First-principles data

orthorhombic bismuth sulfide | rev-vdW-DF2 | hole mass (harmonic mean over directions): 1.647 m_e
rhombohedral BiInF6 in R-3 | PBEsol (remark: doubtful: it relaxed to a cell whose proportions differ from the given one's by over 8%) | volume: 18 Å³ per atom
tetragonal Ti3Sb4 in I4/mmm | PBEsol | formation energy: -0.4 eV per atom
face-centered cubic ruthenium, (111) in-plane biaxial strain of +0.5% | GFN1-xTB (tight binding) | volume: 14 Å³ per atom [experimental value: unstrained Ru (P63/mmc): volume = 13.55 Å³/atom (diffraction)]
hexagonal LuScH2Br4 in P-62m | SevenNet-l3i5+D3(BJ) (machine-learned potential) | shear modulus (Hill average): 20.63 GPa | Young's modulus (Hill average): 52.07 GPa | highest zone-centre vibration of the computed cell: 1498 cm⁻¹ | energy relative to the P-6m2 order: -4.785 meV/atom | Poisson's ratio (Hill average): 0.262
CoNi3Cu4 in Cmm2 | BEEF-vdW | density of states within about 0.2 eV of the Fermi level: 1.174 states/eV per atom | spin polarisation near the Fermi level: -66.11 % | largest spin moment on one atom: 1.673 μB
monoclinic Ag5Au3 in P2/m | PBEsol | bulk modulus: 139 GPa
NiAl2B2 in P4/mbm | MGGAC | density of states within about 0.2 eV of the Fermi level: 0.267 states/eV per atom
W2MoSe6 in P-6m2, at 2 GPa | GFN1-xTB (tight binding) | calculated smallest direct gap: 1.438 eV
monoclinic CaPdGa in P2_1/c | GAM | density of states within about 0.4 eV of the Fermi level: 0.443 states/eV per atom
trigonal Fe3Pt2Ni in P3m1 | r2SCAN | density: 12.89 g/cm³ | mean distance to the nearest neighbour: 2.583 Å | lattice constant a: 2.688 Å | lattice constant c: 12.70 Å | mean distance from the Fe site to its 12 nearest neighbours: 2.647 Å
cubic KTaN2 in Fd-3m | PET-MAD-S 1.6+D3(BJ) (machine-learned potential) (remark: without LO-TO splitting) | highest zone-center phonon frequency: 1114 cm⁻¹
tetragonal Sr2TaNbN2O4 in P4cc | PBEsol | calculated smallest direct gap: 1.159 eV
orthorhombic Co2Pd3Fe in Pmm2, -1.5% strain applied along the [001] axis | PBEsol | volume: 13 Å³ per atom
tetragonal CsKCu2C4 in P4/mmm | LDA (remark: doubtful: it includes the strain energy of another functional's geometry) | formation energy: 0.4 eV per atom
orthorhombic Ta7W in Cmmm, +2% strain applied along the [100] axis | r2SCAN | lattice constant a: 6.710 Å | lattice constant b: 13.08 Å | lattice constant c: 3.260 Å | density: 16.84 g/cm³ | mean distance to the nearest neighbour: 2.830 Å | shortest distance from W to its first shell of neighbours: 2.806 Å
orthorhombic Ta5VPtSb in Pmm2 | r2SCAN | density of states within about 0.2 eV of the Fermi level: 0.901 states/eV per atom | spin polarisation near the Fermi level: 10.57 % | shear modulus (Hill average): 87.70 GPa | Young's modulus (Hill average): 230.6 GPa | largest spin moment on one atom: 1.339 μB | Poisson's ratio (Hill average): 0.315
10H-silicon carbide in P3m1 | r2SCAN | volume: 10 Å³ per atom [experimental value: volume = 10.34 Å³/atom (diffraction)]
rhombohedral Rh3Al3Si in R-3m | HSE06 | density of states within about 0.2 eV of the Fermi level: 0.452 states/eV per atom | shear modulus (Hill average): 55.19 GPa | Young's modulus (Hill average): 150.8 GPa | elastic constant C11: 303.6 GPa | elastic constant C12: 158.3 GPa | elastic constant C13: 116.9 GPa
orthorhombic Hf2Ni2SiGe3 in Amm2 | PBEsol | volume: 15 Å³ per atom
orthorhombic TiSe3 (titanium triselenide) in Cmcm | r2SCAN+rVV10 | density of states within about 0.2 eV of the Fermi level: 0.070 states/eV per atom
cubic FrKGaAgCl6 in F-43m | PBEsol | mean electron effective mass: 0.25 electron masses
LaPdAuSn2 in P4/nmm | HSE06 | calculated band gap: 0.0 eV
trigonal Gd2CN2O2 in P-3m1, (0001) in-plane biaxial strain of +0.8% | PBEsol | largest spin moment on one atom: 6.780 μB | energy relative to the unstrained cell: 0.998 meV/atom | mean in-plane stress, positive in tension: 1.587 GPa
In2Ga3AlAs6 in C222 | r2SCAN | calculated smallest direct gap: 0.728 eV
tetragonal MgMnCoPt in P-42m | MACE-MPA-0 (machine-learned potential) | shear modulus (Hill average): 48.57 GPa | Young's modulus (Hill average): 131.0 GPa | highest zone-centre vibration of the computed cell: 355.1 cm⁻¹ | energy relative to the F-43m order: 16.87 meV/atom | Poisson's ratio (Hill average): 0.349
PbTe in Pm-3m | r2SCAN+SOC | density of states within about 0.2 eV of the Fermi level: 0.646 states/eV per atom | mean Fermi velocity: 5.147 10⁵ m/s
tetragonal Cs5CoSeO2 in P4/mmm | LDA+U | volume: 33 Å³ per atom
orthorhombic Pb3ZnSSe3 in Amm2 | r2SCAN | volume: 28 Å³ per atom
SnGeSi6 in I-4, +1.2% biaxial strain in the (100) plane | HSE06 | volume: 22 Å³ per atom
tetragonal P (phosphorus) in P4_2/mnm | r2SCAN+D3(BJ) (remark: doubtful) | volume: 18 Å³ per atom [experimental value: P (Cmce): volume = 19.03 Å³/atom (293 K, diffraction)]
monoclinic SbAsTe3 in Pm, Pm ordering, 50% unlike pairs | r2SCAN | energy relative to the P21/m order: -2.724 meV/atom